Computed values

Task: estimate the r²SCAN result for MoSn2 (P6222).
Answer: volume 19.5 Å³ per atom

Q: What does GGA-PBEsol give for AlInScYO6 (R3) (+3% uniaxial deformation along [1-100])?
A: The calculated smallest direct gap is 3.621 eV.

Task: estimate the r2SCAN0 result for In2Ga3N5 (R3m).
Answer: calculated smallest direct gap 2.168 eV
In experiments on In2Ga3N5 (alloy, P63mc), the band gap is 2.05 eV (film, optical transmission).

Task: estimate the LDA result for GeF2 (Pnma) (+1.5% biaxial strain in the (010) plane).
Answer: volume 14.5 Å³ per atom
When unstrained GeF2 (P212121) is measured, the volume is 16.73 Å³/atom (diffraction).

Task: estimate the GGA-PBE result for ordered Ba0.5Sr0.5Hf0.5Ti0.5O3 (Pmmm) (+0.75% uniaxial deformation along [001]).
Answer: energy relative to the unstrained cell 0.552 meV/atom and uniaxial stress, positive in tension 1.889 GPa

Task: estimate the GGA-PBEsol result for ordered Ba0.5Sr0.5TiO3 (R3m) (+2% (0001) biaxial strain).
Answer: lattice constant a 5.696 Å, lattice constant c 13.61 Å, density 5.427 g/cm³, mean distance to the nearest neighbour 2.054 Å, shortest distance from Ti to its first shell of neighbours 1.887 Å and longest distance from Ti to its first shell of neighbours 2.117 Å

Q: What does GGA-PBEsol give for B2 W0.5Mo0.5 (P4/mmm starting geometry)?
A: The energy relative to the CsCl type structure is 1.51 meV/atom.

Q: What does LDA (VWN) give for YSc2N3 (P-3m1) (-0.5% biaxial strain in the (0001) plane)?
A: The density of states within about 0.4 eV of the Fermi level is 0.044 states/eV per atom.

Task: estimate the GGA-PBEsol result for HfZrO4 (Cmmm) (at 12 GPa).
Answer: mean electronic relative permittivity 4.938, long-wavelength refractive index (mean over directions) 2.222 and lowest optical phonon at the zone centre (negative if imaginary) -25.17 cm⁻¹

Task: estimate the PBE+D3(BJ) result for tantalum selenide (TaSe2) (P63/mmc) (+1.5% (0001) biaxial strain).
Answer: density of states within about 0.2 eV of the Fermi level 0.826 states/eV per atom

Task: estimate the PET-MAD-S 1.6 (machine-learned potential) result for ordered Ga1.5Al0.5AsBi (P3m1).
Answer: energy of formation -0.19 eV per atom

Q: What does PBE+D3 give for ordered AlP0.5As0.25Sb0.25 (Pmm2) (pressurized to 3 GPa)?
A: The mean electron mass is 0.26 electron masses.